PET-MAD-S 1.6 (machine-learned potential) run on ordered Cd0.25Hg0.75S0.25Te0.75 (space group R3m, no. 160) finished: energy of formation = -0.30 eV per atom
DFT (r2SCAN) run on Ni3Ga2Al (space group P4/mmm, no. 123) finished: lattice constant a = 2.887 Å, lattice constant c = 8.530 Å, density = 7.997 g/cm³, mean distance to the nearest neighbour = 2.486 Å
HISS run on MgTa2O6 (space group Amm2, no. 38) (remark: doubtful) finished: mean electron mass = 1.43 electron masses
r²SCAN+D4 run on SrZnCdF6 (space group P312, no. 149), -1% equibiaxial strain in (0001) finished: mean electronic relative permittivity = 2.204, long-wavelength refractive index (mean over directions) = 1.484, birefringence (extraordinary less ordinary index) = -0.033
DSH run on ordered Ga0.4Al0.6P (space group R3m, no. 160), at p = 4 GPa finished: computed smallest direct gap = 3.292 eV
LDA (VWN) run on Mo2PtRh (space group Cmmm) finished: density of states within about 0.2 eV of the Fermi level = 0.755 states/eV per atom, mean Fermi velocity = 4.581 10⁵ m/s
DFT (r2SCAN) run on LiPdGa2 (space group Fm-3m, no. 225) (remark: doubtful: two programs disagree under PBEsol) finished: resistivity at 300 K = 10.7 μΩ cm
BLYP run on CaAuPtGe2 (space group I-4m2, no. 119) finished: energy of formation = -0.55 eV per atom
hybrid DFT (HSE06) run on LuCu2 (space group Fd-3m, no. 227) finished: computed band gap = 0.00 eV [lab value: LuCu2 (Imma): band gap 0 eV (a metal, no gap)]
PET-OMAD-S (machine-learned potential) run on RbTlGeCl5Br (space group Imm2, no. 44) finished: volume = 26.8 Å³ per atom
DFT (LDA) run on Y2O3 (space group C2/m, no. 12) finished: volume = 12.9 Å³ per atom [lab value: Y2O3 (Ia-3): volume 14.87 Å³/atom (diffraction)]
RPA@PBEsol run on Heusler FeCo2Ge (space group Fm-3m, no. 225) (remark: doubtful: it includes the strain energy of another functional's geometry) finished: energy of formation = -0.17 eV per atom [lab value: formation enthalpy -46.39 kJ/mol (powder, 298 K, high-temperature direct synthesis calorimetry)]
DFT (PBEsol) run on Y3RhZn2 (space group P4/mmm, no. 123) (remark: without LO-TO splitting) finished: top optical phonon = 187 cm⁻¹
DFT (PBEsol) run on NbPt2Al3 (space group P4/mmm, no. 123) (remark: without LO-TO splitting) finished: top optical phonon = 345 cm⁻¹
DFT (PBEsol) run on SrAg2GaAl (space group Imm2, no. 44), in the SrAg2GaSn lattice finished: density of states within about 0.2 eV of the Fermi level = 0.539 states/eV per atom, Drude plasma energy (mean over directions) = 5.244 eV, resistivity times mean free path, ρλ (mean over directions) = 13.43 10⁻¹⁶ Ω m²
DFT (LDA) run on ScMnNiPt (space group F-43m, no. 216) finished: net moment = 1.05 μB per atom
hybrid DFT (HSE06) run on CdZr2N (space group R-3m, no. 166) (remark: doubtful: it includes the strain energy of another functional's geometry) finished: energy of formation = -1.05 eV per atom
MACE-MPA-0 (machine-learned potential) run on BeCdSe2 (space group Pna2_1, no. 33) finished: bulk modulus = 57 GPa
MS0 run on hexagonal Pd2Ge (space group P-62m) finished: volume = 14.6 Å³ per atom
DFT (PBEsol) run on Sc4Sb2AsTe (space group Cmmm, no. 65), in the Sc4Bi2AsTe lattice finished: mean distance to the nearest neighbour = 2.827 Å, mean distance from the Sb site to its 6 nearest neighbours = 2.896 Å
hybrid DFT (HSE06) run on Ba2Br5 (space group Ibam, no. 72) finished: energy of formation = -2.06 eV per atom
hybrid DFT (HSE06) run on CoNbVO6 (space group P1) finished: largest spin moment on one atom = 2.672 μB
DFT (r2SCAN) run on BaSrAl4S4Se4 (space group C222), at 6 GPa (remark: without LO-TO splitting) finished: top optical phonon = 516 cm⁻¹
DFT (r2SCAN) run on La2Ag3Ga (space group Cm, no. 8) finished: energy of formation = -0.41 eV per atom